Simulation summary

* SnCuCo2 in Amm2, No. 38: vdW-DF-cx magnetic moment 0.3 μ_B/atom
* CoPt2W in Ama2, No. 40: HISS magnetic moment 0.5 μ_B/atom
* Fe3Ge in Fm-3m, No. 225: HLE17 magnetic moment 1.8 μ_B/atom [measured: saturation moment per atom = 1.323 μB (saturation magnetisation)]
* FeNiAu2 in P4mm: PBEsol+SOC magnetic moment 0.8 μ_B/atom